DFT results

Cu12Zn3Sn intermetallic (P4/mmm, No. 123), P = 8 GPa
functional: r²SCAN
mean atomic volume: 11.9 Å^3/atom

Nb3Mo7 intermetallic (C2/m, No. 12)
functional: PET-MAD-S 1.6 (machine-learned potential)
mean atomic volume: 16.3 Å^3/atom

CrMnAl intermetallic (I4mm, No. 107)
functional: mBEEF
mean atomic volume: 11.6 Å^3/atom

CuSnAgIn intermetallic (Pmm2, No. 25)
functional: SevenNet-0 (machine-learned potential)
mean atomic volume: 20.9 Å^3/atom

cubic SrFeO3, +1% isotropic strain within the (111) plane
functional: r²SCAN
mean atomic volume: 11.4 Å^3/atom

VReSe4 (vanadium rhenium selenide) (Cm, No. 8), P = 6 GPa
functional: r2SCAN+rVV10
mean atomic volume: 18.4 Å^3/atom

Mn2SeTe (Pmmn)
functional: GGA-PBEsol
remark: not the ground state
mean atomic volume: 19.9 Å^3/atom

Ba3NiRu2Ir3As6 (F222, No. 22)
functional: HSE
mean atomic volume: 21.1 Å^3/atom

YCdAsO (P4/nmm, No. 129)
functional: HSE
mean atomic volume: 19.0 Å^3/atom

Cu3IrIn8 intermetallic (Pm-3m, No. 221), P = 4.5 GPa
functional: r2SCAN+SOC
mean atomic volume: 19.9 Å^3/atom

MgTi2B6 (magnesium titanium boride) (P6/mmm, No. 191)
functional: PET-OMat-S (machine-learned potential)
mean atomic volume: 8.8 Å^3/atom

chalcopyrite ZnSnP2 (I-42d), -2% biaxial strain in the (001) plane
functional: r²SCAN
mean atomic volume: 22.1 Å^3/atom

LaMoN3 (lanthanum molybdenum nitride) (P2_1/m, No. 11)
functional: GGA-PBEsol
mean atomic volume: 16.5 Å^3/atom

CoV intermetallic (Pm-3m, No. 221), uniaxial strain ∥ [110]: +0.5%
functional: GGA-PBEsol
mean atomic volume: 11.7 Å^3/atom

fcc Ar (Fm-3m)
functional: r2SCAN+D3(BJ)
mean atomic volume: 37.1 Å^3/atom

AgPS2 (P4mm, No. 99)
functional: GGA-PBEsol
mean atomic volume: 17.9 Å^3/atom

Zn2RhAl3 (R-3m), at 10 GPa
functional: HSE
mean atomic volume: 14.4 Å^3/atom

Co3Zn2B2 (cobalt zinc boride) (Cmmm, No. 65), collinear AFM, moments changing sign from one (100) plane to the next
functional: GGA-PBEsol
mean atomic volume: 9.6 Å^3/atom

SiBr4 (I-43m, No. 217)
functional: HSE06+D3
remark: doubtful: two programs disagree under rev-vdW-DF2
mean atomic volume: 43.5 Å^3/atom
measured: SiBr4 (P21/c): volume = 33.91 Å³/atom (147 K, diffraction)

Ti6Si2BC (C2/m, No. 12), +1% isotropic strain within the (001) plane
functional: GGA-PBEsol
mean atomic volume: 13.8 Å^3/atom

Ca3RhO6 (calcium rhodium oxide) (Fm-3m, No. 225)
functional: GGA-PBEsol
mean atomic volume: 13.1 Å^3/atom

TiPd3SiGe (P-6m2)
functional: r²SCAN
mean atomic volume: 14.9 Å^3/atom

Sn2Si5C4Ge3 (R3m, No. 160), P = 1.5 GPa
functional: r2SCAN+rVV10
mean atomic volume: 16.1 Å^3/atom

Cs4Ca4AsPSb2 (C2, No. 5)
functional: r²SCAN
mean atomic volume: 40.3 Å^3/atom